Computed values

compound & symmetry & system & functional & remark & result & measured \\
\hline
fcc Pt & - & - & DFT-r2SCAN & - & bulk elastic modulus 275 GPa & bulk modulus 278.3 GPa (fcc) \\
ordered Al$_{0.5}$Ga$_{0.5}$F$_{3}$ & R$\bar{3}$, no. 148 & biaxial ε$_{∥}$ = +1.5%, (0001) plane & PBE+D3 & - & strain energy 0.894 meV per atom; mean in-plane stress (negative in compression) 0.805 GPa & - \\
Ag$_{6}$AsPO$_{8}$ & P23, no. 195 & - & DFT-PBEsol & - & cell volume per atom 13.8 Å^3/atom & - \\
willemite-II Si$_{3}$N$_{4}$ & - & -1% strain applied along the [111] axis & DFT-PBEsol & - & strain energy 1.504 meV per atom; axial stress under uniaxial loading (tensile positive) -5.048 GPa & - \\
WP & P$\bar{6}$m2, no. 187 & biaxial ε$_{∥}$ = -1.5%, (0001) plane & DFT-PBEsol & without LO-TO splitting & highest phonon wavenumber at q = 0 (without LO–TO splitting) 418 cm-1 & - \\
NiCrO$_{4}$ & Cmcm, no. 63 & -1% strain applied along the [100] axis & DFT-r2SCAN & - & cell volume per atom 11.3 Å^3/atom & unstrained NiCrO4 (Cmcm): volume 11.57 Å³/atom (diffraction) \\
CdCrSe2 & R3m & +1% uniaxial strain along [11-20] & DFT-PBEsol & - & mean lateral strain ε$_{lat}$ -0.431 % & - \\
delafossite CuAlO$_{2}$ & R$\bar{3}$m, no. 166 & (0001) in-plane biaxial strain of +1.6%, no out-of-plane cell relaxation & DFT-r2SCAN & doubtful & hole effective mass (harmonic mean over directions) 2.934 m₀ & unstrained CuAlO2 (delafossite 3R, R-3m): hole mass 0.6 m_e (single crystal, in the basal plane, 300 K, ARPES) \\